CoNi2Cd3 (P4/mmm); r2SCAN; average volume per atom 14.5 Å3/atom
rock-salt CaO (Fm-3m), at 8 GPa; CAM-B3LYP; average volume per atom 13.1 Å3/atom; vs measured: CaO (Fm-3m) at ambient pressure: volume = 13.94 Å³/atom (298 K, diffraction)
Li2CuRh3S6 (R-3); rMS-RPBEl; average volume per atom 15.6 Å3/atom
gallium nitride, +2.4% uniaxial strain along [1-100]; r2SCAN; average volume per atom 11.6 Å3/atom; vs measured: unstrained GaN (P63mc): volume = 11.52 Å³/atom (diffraction)
TiGe2O6 (P-31m); SevenNet-l3i5 (machine-learned potential); average volume per atom 9.9 Å3/atom
tetragonal VAlGe (P4/nmm); r2SCAN; average volume per atom 15.4 Å3/atom
hexagonal VZrHfN3 (P6_3mc); PET-OMat-S (machine-learned potential); average volume per atom 10.8 Å3/atom
orthorhombic CuBa2O3 (Immm); MACE-MPA-0 (machine-learned potential); average volume per atom 17.5 Å3/atom
Zr2ZnIn (I4/mmm); r2SCAN+SOC; average volume per atom 20.2 Å3/atom
BaZrO3 (I4/mcm); HSE06; average volume per atom 14.7 Å3/atom; vs measured: BaZrO3 (Pm-3m): volume = 14.73 Å³/atom (diffraction)
orthorhombic lead bromide, at 6 GPa; PBEsol; average volume per atom 25.6 Å3/atom; vs measured: PbBr2 (Pnma) at ambient pressure: volume = 30.34 Å³/atom (diffraction)
ZrTi (P4/mmm); LDA; average volume per atom 18.8 Å3/atom
In2Al3As3P2 (R3m), at 3 GPa; AM05; average volume per atom 23.3 Å3/atom
orthorhombic SnZrBa4O8 (Cmmm); LDA; average volume per atom 16.1 Å3/atom
trigonal Zn3Hg2CdS6 (P3m1); r2SCAN; average volume per atom 22.5 Å3/atom
tetragonal Ir2Zr2Ca (I4/mmm), +3% biaxial strain in the (001) plane; mBEEF; average volume per atom 22.6 Å3/atom